First-principles data

Nb5SiC6 (No. 157) was studied in DFT (r2SCAN), where its volume equals 12.7 Å³ per atom.
Within GLLB-SC, Cd6S5Se (No. 156) (+0.8% biaxial strain in the (10-10) plane) is found to have a hole mass (harmonic mean over directions) of 0.475 m_e.
NaSb (No. 194) (started as NiAs type) was studied in DFT-PBE, where its density of states within about 0.2 eV of the Fermi level equals 0.529 states/eV per atom and its energy relative to the P21/c structure equals 490.8 meV/atom.
As measured, BaTiO3 (P4mm) has an electron mass of 6.5 m_e. cubic BaTiO3 (Pm-3m) was studied in AM05, where its mean electron mass equals 0.56 electron masses.
Within HSE03, Na2LiSbO4 (No. 187) (+1% biaxial strain in the (0001) plane) is found to have a calculated band gap of 0.00 eV.
ScGaAl2N4 (P-42m) was studied in r²SCANh, where its calculated band gap equals 4.26 eV.
Ba2NbTiO6 (No. 123) was studied in DFT-PBEsol, where its lowest optical phonon at the zone centre (negative if imaginary) equals 97.99 cm⁻¹.
Within DFT-PBE, ScAlP2 (R-3m) is found to have an energy of formation of -0.85 eV per atom.
Within DFT (r2SCAN), HfZr (P-6m2) (-1.5% biaxial strain in the (0001) plane) is found to have a volume of 22.4 Å³ per atom.
Experiment gives AuSn (P63/mmc) a volume of 22.35 Å³/atom (diffraction). Within DFT (r2SCAN), delta-AuSn (No. 194) is found to have a volume of 23.0 Å³ per atom.
ordered LaAg2Mg0.5Cd0.5 (No. 123) was studied in DFT-PBE, where its volume equals 24.0 Å³ per atom.
When CdGeAs2 (phase not stated) is measured, the band gap is 0.54 eV (single crystal, 80 K, p-type, photoconductivity). CdGeAs2 (No. 43) was studied in DFT (r2SCAN) (remark: doubtful: the gap is so narrow that the bands may be crossed or inverted), where its calculated band gap equals 0.13 eV.